FeTeSe (P212121) | r²SCAN | cell volume per atom 22 Å3/atom
Ga15PbSnSb15 (Cm) | HSE | computed VBM–CBM gap 0.3 eV
Tb4Zr2N5 (C2/m), (131) facet | r²SCAN | surface energy γ 1.2 J/m²
Mo2Ni21B6 (Fm-3m), (100) facet | r²SCAN | surface energy γ 2.7 J/m²
ScTiO3 (Pnma), (012) facet | r²SCAN | work function φ 3.2 eV
Sc2Co3Ga (P63/mmc), H at an interstitial site | r²SCAN | binding energy (BE) of one additional H atom 0.16 eV | relaxation volume of one H interstitial 3.3 Å^3 | M_tot(host cell + one H atom) − M_tot(host cell) 0.46 Bohr magnetons | loss of net moment upon insertion of a single hydrogen atom -0.46 Bohr magnetons
Cs2NaCaH5 (I4mm), (101) facet | r²SCAN+rVV10 (remark: perhaps lowered by a distortion) | surface energy γ 0.4 J/m²
Fe2CoGa (F-43m) | r²SCAN | largest site-resolved magnetic moment 2.79 Bohr magnetons | saturation magnetization 1.59 T | unsigned degree of spin polarisation at EF 51 % | energy of the lowest non-ferromagnetic order relative to the ferromagnetic state 104 meV per magnetic atom; vs experiment: Fe2CoGa (L2_1, Fm-3m): saturation moment per atom = 1.27 μB
ordered In0.5Al0.5As (Pna21) | HSE | computed VBM–CBM gap 1.6 eV
PbHg2Sc3Hf3N5 (P3m1) | GGA-PBEsol | cell volume per atom 15 Å3/atom
Sc3AlO6 (Ia-3), (111) surface | r²SCAN | VBM depth below vacuum 6.4 eV
GaSe (C2/m) | r²SCAN+rVV10 | cell volume per atom 25 Å3/atom; vs experiment: GaSe (P63/mmc): volume = 24.13 Å³/atom (diffraction)
Sr8Bi3SbTe2 (C2) | r²SCAN+rVV10 | ΔEf -1.4 eV atom⁻¹
ZrMo2O8 (C2/c) | r²SCAN | ΔEf -2.5 eV atom⁻¹
Li3Mg5Ti14Si2O32 (P1) | r²SCAN+U | ΔEf -3.1 eV atom⁻¹
Ba3FeW2O12 (C2/c) | r²SCAN+U | incompressibility 64 GPa